Computed values

When Hf3Ru4Zn (space group R-3m) is calculated with r²SCAN, the lowest optical phonon at the zone centre (negative if imaginary) is 96.79 cm⁻¹. We ran LDA on Mg3Te4Y (space group Cmmm) (+3% biaxial strain in the (001) plane) and found that its calculated band gap is 0.00 eV. When ordered Cu2Sn0.5Ge0.5Te3 (space group Cm) (+1% uniaxial strain along [010], other dimensions held) is calculated with LDA, the density of states within about 0.4 eV of the Fermi level is 0.242 states/eV per atom. When Cr7Ge (space group Pm-3) is calculated with RPA@r2SCAN, the energy of formation is 0.02 eV per atom. When C3Nb2Ru2 (space group C2/m) (-1% biaxial strain in the (010) plane) is calculated with r²SCAN, the lattice constant a is 10.21 Å, the lattice constant b is 3.253 Å, the lattice constant c is 5.163 Å, the density is 8.537 g/cm³, the mean distance to the nearest neighbour is 2.075 Å and the shortest distance from C to its first shell of neighbours is 2.035 Å. We ran LDA on AlFeRu2 (space group Fm-3m) (+1.6% biaxial strain in the (110) plane, other dimensions held) (remark: not the ground state) and found that its net moment is 0.73 μB per atom. We ran HSE06+D3(BJ) on ZrTaSTe3 (space group P3m1) (+3% biaxial strain in the (0001) plane) and found that its volume is 25.2 Å³ per atom. We ran rev-vdW-DF2 on Sb4Se3 (space group R-3m) (+1.5% biaxial strain in the (0001) plane) (remark: doubtful: the gap is so narrow that the bands may be crossed or inverted) and found that its calculated smallest direct gap is 0.040 eV. When AlC2Cr2Mo (space group P63/mmc) is calculated with AM05, the density of states within about 0.4 eV of the Fermi level is 0.771 states/eV per atom, the spin polarisation near the Fermi level is 4.24 % and the largest spin moment on one atom is 1.149 μB. We ran r²SCAN on Pd3Si4 (space group C2/m) and found that its mean distance from the Pd site to its first shell of neighbours is 2.632 Å. When ClCs2I3Sr (space group Immm) is calculated with BEEF-vdW, the energy of formation is -2.02 eV per atom. We ran PET-OMat-S (machine-learned potential) on Ca2Ni3P (space group R-3m) and found that its shear modulus (Hill average) is 37.03 GPa, its Young's modulus (Hill average) is 97.91 GPa, its elastic constant C11 is 166.7 GPa, its elastic constant C12 is 59.57 GPa, its elastic constant C13 is 59.63 GPa and its elastic constant C33 is 137.3 GPa. We ran GGA-PBEsol on GeS4Sc5Se (space group C2/m) (+3.6% biaxial strain in the (010) plane) and found that its volume is 20.7 Å³ per atom. When CSi (space group P3m1) (+0.75% shear strain between [11-20] and [0001]) is calculated with mBJ, the median energy of the optical transitions is 8.424 eV. We ran r²SCAN on Ge5Se7Sn2 (space group R-3m) (+3% biaxial strain in the (0001) plane) and found that its volume is 24.4 Å³ per atom. We ran GGA-PBEsol on Co3Hf2NiSi4 (space group C222) and found that its volume is 13.0 Å³ per atom. When L12 Fe3Pt (space group Pm-3m) (-0.5% biaxial strain in the (111) plane) is calculated with LAK, the net moment is 2.36 μB per atom. Measurements on unstrained Fe3Pt (Cu3Au type, Pm-3m) find a saturation moment per atom of 2.24 μB (0 K, ordered state). We ran HSE on O3RbSn2Tl (space group R-3m) and found that its calculated smallest direct gap is 2.107 eV and its median energy of the optical transitions is 5.027 eV. We ran r²SCAN on Hf3N8Si3 (space group C2) (-0.5% biaxial strain in the (001) plane) and found that its longest distance from Si to its first shell of neighbours is 1.853 Å. When FeGaI6 (space group Cm) (at 1 GPa) is calculated with PBEsol0, the net moment is 0.62 μB per atom. We ran HSE on BCuS2 (space group I-42d) (+1.6% biaxial strain in the (100) plane) and found that its volume is 14.4 Å³ per atom. We ran r²SCAN on ordered Hf1.5Ti0.5CS (space group P-3m1) (+2.4% biaxial strain in the (0001) plane, other dimensions held) and found that its mean in-plane stress, positive in tension is 9.391 GPa. We ran LDA on TaIr3Al2 (space group P4/mmm) (at 5 GPa) and found that its volume is 13.6 Å³ per atom. We ran HSE on ordered LaAs0.125P0.375Sb0.5 (space group I4/mmm) and found that its bulk modulus is 64 GPa. When CH8AsN3O4 (space group P21/c) (at 4 GPa) is calculated with r2SCAN+D3(BJ), the volume is 7.9 Å³ per atom. In the lab, CH8AsN3O4 (P21/c) at ambient pressure shows a volume of 9.58 Å³/atom (295 K, diffraction). We ran r²SCAN on CrN4TaV2 (space group R3m) and found that its volume is 9.5 Å³ per atom. When Ni3Pt4Ru (space group I4/mmm) is calculated with r²SCAN, the density of states within about 0.2 eV of the Fermi level is 1.197 states/eV per atom, the spin polarisation near the Fermi level is -47.64 %, the shear modulus (Hill average) is 98.07 GPa, the Young's modulus (Hill average) is 256.3 GPa, the elastic constant C11 is 306.2 GPa and the elastic constant C12 is 181.4 GPa. We ran PET-MAD-S 1.6 (machine-learned potential) on K3InH2F4 (space group C2/m) and found that its lowest optical phonon at the zone centre (negative if imaginary) is 71.99 cm⁻¹. When C14H9I (space group Pnma) (at 1.5 GPa) is calculated with PET-OMAD-S+D3(BJ) (machine-learned potential), the volume is 9.6 Å³ per atom. In the lab, C14H9I (Pnma) at ambient pressure shows a volume of 11.48 Å³/atom (293 K, diffraction). When AsGa6N2P3 (space group P3m1) is calculated with optPBE-vdW, the volume is 18.4 Å³ per atom. We ran r2SCAN+D3(BJ) on Sb2Si3S9 (space group P63/m) (+2% biaxial strain in the (0001) plane) and found that its mean electron mass is 0.83 electron masses. When Mo3NbS8 (space group Imm2) is calculated with r2SCAN+D3(BJ)-ATM, the density of states within about 0.4 eV of the Fermi level is 0.269 states/eV per atom.